tetragonal CaMnZn2 [P4/nmm], (100) facet, film 8.1 angstroms in thickness by PBEsol -> calculated electronic band gap 0.00 eV
Sr4As2O [I4/mmm], La substituting for Sr (10-fold site), 1 in 20 by PBEsol (remark: doubtful) -> substitutional energy 0.48 eV
monoclinic ordered Ge1.5Si1.5N4 [Pm], neutral v_Si center (site 2 of 3), 42 atoms per supercell by PBE (remark: doubtful) -> net spin magnetic moment per cell 4 μ_B
SnGeSe2 [P21/m], sheet, 3 layers by LDA -> orientationally averaged effective hole mass (harmonic average) 0.243 m0
Hf3S3Te2Se [C2/m] by PET-OMAD-S (machine-learned potential) (remark: doubtful: it includes the strain energy of another functional's geometry) -> mixing energy relative to HfSSe and HfSTe in the P-3m1 structure 0.863 meV atom⁻¹
cubic ordered LaMg0.25Zn0.75 [Im-3m] by PBE -> V/N 27.7 A^3/atom
hexagonal Hg3AsSe3SI [P63mc], two-dimensional crystal, number of layers: 2 by HSE06@PBE -> calculated minimum direct band gap 2.084 eV
Ta2NbC3 [P-3m1], (10-10) surface, 10.9 Å film by BLYP (remark: doubtful: it includes the strain energy of another functional's geometry) -> surface energy per unit area 2.62 J/m^2
monoclinic Ge3Si2C [Cm], (010) facet, film 5.4 angstroms in thickness by r2SCAN -> E_vac − E_F 5.05 eV
tetragonal LiFeAs [P4/nmm], (100) facet, film 7.6 angstroms in thickness by PBEsol -> electronic density of states near the Fermi level (within about 0.2 eV) 0.707 states/eV per atom, DOS spin polarization near E_F -31.11 %, largest single-site spin moment (m_max) 2.119 μ_B
monoclinic HfTaSe4 [P2/m] by LDA -> electronic density of states near the Fermi level (within about 0.2 eV) 0.356 states/eV per atom
C54 TiGe2 [Fddd], (100) facet, film 6.2 angstroms in thickness by PET-OMat-S (machine-learned potential) -> surface energy per unit area 1.47 J/m^2
monoclinic TiSnS4 [P2/m], two-dimensional crystal, thickness 1 layer by rev-vdW-DF2 -> cleaving energy 0.40 J/m^2
white tin (Sn), (100) facet, film 11.9 angstroms in thickness by PBE (remark: doubtful) -> mean nearest-neighbor separation 3.002 Å, separation of the film's two opposite outermost atomic planes 8.677 Å, minimum atomic pair distance r_min 2.997 Å
monoclinic ordered NiAl1.5In1.5 [P2/m] by PET-OMat-S (machine-learned potential) -> B_0 64 GPa
hexagonal LiMg7 [P-6m2] by PBEsol -> lattice parameter a 3.182 Å, cell length c 20.14 Å
InAlPAs [C2] by PBEsol -> D_calc 4.281 g/cm³, mean nearest-neighbor separation 2.446 Å, average distance between Al and its 4 nearest neighbours 2.430 Å
monoclinic BiSbSeTe2 [C2/m], two-dimensional crystal, thickness 1 layer by LDA -> electron affinity (EA) 4.63 eV
orthorhombic LiCl [Immm], S_Cl center, biaxial ε_∥ = +1.5% on (110), doping level 1/27 by PBEsol -> net spin magnetic moment per cell 1 μ_B, largest single-site spin moment (m_max) 0.398 μ_B
monoclinic Ru2Cu3Al5 [C2/m], (110) facet, film 11.9 angstroms in thickness by BLYP (remark: doubtful: it includes the strain energy of another functional's geometry) -> surface energy per unit area 1.21 J/m^2
alpha-GeS, two-dimensional crystal, number of layers: 2 by HSE06@PBE -> calculated electronic band gap 1.95 eV; vs lab value: GeS (Pnma): band gap = 1.6 eV (nanostructure, 60 layers, absorption edge)
MnV3Fe4Co4Si4 [P-43m] by PET-OMat-S (machine-learned potential) -> B_0 225 GPa
Si7C [Cm], neutral C-on-Si antisite (site 6 of 7), 32-atom cell by PBEsol -> electronic density of states near the Fermi level (within about 0.4 eV) 0.183 states/eV per atom
FeCo2Si [Fm-3m], neutral Si vacancy, 32-atom cell by PBEsol -> electronic density of states near the Fermi level (within about 0.4 eV) 0.607 states/eV per atom, DOS spin polarization near E_F -26.10 %, net spin magnetic moment per cell 41.62 μ_B, largest single-site spin moment (m_max) 2.745 μ_B